According to r2SCAN+U, Fe9 O16 V3 (space group P2/m) has an E_f of -1.9 eV atom⁻¹. At the r2SCAN meta-GGA level, Au1 Cd1 (space group I2₁3) shows an E_f of -0.2 eV atom⁻¹. As measured, Au1 Cd1 (phase not stated) has a formation enthalpy of -9.28 kcal/mol (298.15 K). According to r2SCAN meta-GGA, TiAlSi (space group Cmcm) has an E_f of -0.5 eV atom⁻¹. According to r2SCAN meta-GGA, bronze-phase titanium dioxide has an E_f of -3.3 eV atom⁻¹. Experiment gives TiO2 (rutile, P42/mnm) a formation enthalpy of -944 kJ/mol (298 K). At the r2SCAN meta-GGA level, Al1 Fe1 Sc2 Si1 (space group C2/m) shows an E_f of -0.5 eV atom⁻¹. According to r2SCAN meta-GGA, Li1 Mn1 O5 S1 (space group Cc) has an E_f of -1.9 eV atom⁻¹. At the DFT (PBE) level, Sc3AuO (space group Pm-3m) shows an E_f of -1.6 eV atom⁻¹. According to r2SCAN+rVV10, tantalum oxide dichloride (space group Pmmn) has an E_f of -2.2 eV atom⁻¹. In experiments on TaOCl2 (phase not stated), the formation enthalpy is -188 kcal/mol (298 K). At the DFT (PBE) level, Ti3Si4Sb2 (space group Cmcm) shows an E_f of -0.5 eV atom⁻¹. At the r2SCAN meta-GGA level, Fe2 Mn1 N4 Si1 (space group C2) shows an E_f of -0.6 eV atom⁻¹. According to r2SCAN+rVV10, As2 Sn1 Te4 (space group R-3m) has an E_f of -0.1 eV atom⁻¹. According to r2SCAN+rVV10, Bi2Te3-type indium(III) telluride has an E_f of -0.4 eV atom⁻¹. Experiment gives In2Te3 (F-43m) a formation enthalpy of -191.6 kJ/mol (298.15 K). At the rev-vdW-DF2 level, As4 F1 O6 Tl1 (space group P1) shows an E_f of -1.3 eV atom⁻¹. According to r2SCAN meta-GGA, Ga1 Mn2 Pd4 Sb1 (space group R-3m) has an E_f of -0.5 eV atom⁻¹. According to r2SCAN meta-GGA, MgSc2SiO6 (space group P21/c) has an E_f of -3.4 eV atom⁻¹. At the r2SCAN+rVV10 level, rubidium tetrachlorocuprate (space group P2₁/c) shows an E_f of -1.6 eV atom⁻¹. At the r2SCAN meta-GGA level, As1 Cr1 Ni1 O5 (space group C2/c) shows an E_f of -1.6 eV atom⁻¹. According to r2SCANh, H1 Hf1 N1 O1 (space group Pnma) has an E_f of -2.1 eV atom⁻¹. At the r2SCAN meta-GGA level, B1 Si4 Ta9 (space group Fmmm) shows an E_f of -0.6 eV atom⁻¹. According to DFT (PBE), S2 Sc1 (space group Pa-3) has an E_f of -1.3 eV atom⁻¹. According to r2SCAN+rVV10, thallium fluoride (space group P6₃/m) has an E_f of -1.8 eV atom⁻¹. In experiments on TlF (Pbcm), the formation enthalpy is -1.683 eV/atom (298 K). According to DFT (PBE), titanium disilicide (space group Pnma) has an E_f of -0.5 eV atom⁻¹. As measured, TiSi2 (Fddd) has a formation enthalpy of -171 kJ/mol (solute-solvent drop calorimetry). At the r2SCAN meta-GGA level, Ac1 K3 O3 (space group Pm-3m) shows an E_f of -2.0 eV atom⁻¹. According to r2SCAN meta-GGA, Au2 Na1 Sn2 Zr1 (space group I-42d) has an E_f of -0.5 eV atom⁻¹.